{"formula": "NaAuTe", "sg": "Pnma", "xc": "r²SCAN, of the electrons alone, at long wavelengths", "birefringence": 0.467, "refractive index": 2.729}
{"formula": "LiAs3O4Cl2", "sg": "Cc", "xc": "r²SCAN+rVV10", "computed band gap [eV]": 3.4}
{"formula": "monoclinic CsUNbO6", "sg": "P2_1/c, no. 14", "measured": "volume 18.50 Å³/atom (diffraction)", "xc": "r²SCAN", "volume [Å³/atom]": 19}
{"formula": "tetragonal Ca2Pb5Si", "sg": "P4/mmm, no. 123", "case": "wavelength: 532, thickness: 10", "xc": "PBEsol, for the best-conducting or the mean polarisation", "energy of the lowest plasmon for the best-conducting or the mean polarisation [eV]": 12.55}
{"formula": "monoclinic ScHO", "sg": "P2_1/c, no. 14", "xc": "r²SCAN+D4", "computed band gap [eV]": 3.8}
{"formula": "orthorhombic Hf3SiN", "sg": "Cmcm, no. 63", "xc": "PBEsol, Reuss's bound at 300 K", "Reuss bulk modulus at 300 K by PBEsol [GPa]": 181}
{"formula": "defect chalcopyrite CdGa2S4", "measured": "band gap 3.4 eV (indirect, optical absorption)", "xc": "HSE", "computed band gap [eV]": 3.4}
{"formula": "tetragonal LaRuBH", "sg": "P4/nmm, no. 129", "xc": "r²SCAN", "net magnetic moment [μB/atom]": 0.0}
{"formula": "tetragonal Cs2PbI2F2", "sg": "I4/mmm, no. 139", "xc": "r²SCAN+rVV10", "net magnetic moment [μB/atom]": 0.0}
{"formula": "Ba3Au", "sg": "Cmcm", "xc": "GGA-PBEsol", "formation energy [eV/atom]": -0.4}
{"formula": "tetragonal CsPd5SbS2", "sg": "P4/mmm, no. 123", "xc": "PBEsol, from the Fermi surface", "mean plasma frequency [eV]": 3.43}
{"formula": "monoclinic In2(CN2)3", "sg": "C2/m, no. 12", "xc": "r²SCAN, of the electrons alone, at long wavelengths", "refractive index": 1.952, "birefringence": 0.657}
{"formula": "orthorhombic NaCaTa2O6", "sg": "Amm2, no. 38", "xc": "r²SCAN+rVV10", "least plasma energy over polarisations [eV]": 0.71, "share of sunlight that a flat surface absorbs [%]": 73, "plasmonic quality −ε1/ε2 at 633 nm": 0.00, "reflectance at 633 nm [%]": 26}
{"formula": "tetragonal SrGa2Te4", "sg": "I422, no. 97", "xc": "HSE", "formation energy [eV/atom]": -0.9}
{"formula": "cubic TlBa2TaO6", "sg": "Fm-3m, no. 225", "xc": "r²SCAN", "net magnetic moment [μB/atom]": 0.0}
{"formula": "Heusler Ru2NbAl", "xc": "PBEsol, fully quasi-harmonic", "mean linear thermal expansion at 300 K in the full quasi-harmonic approximation by PBEsol [10⁻⁶/K]": 6.4}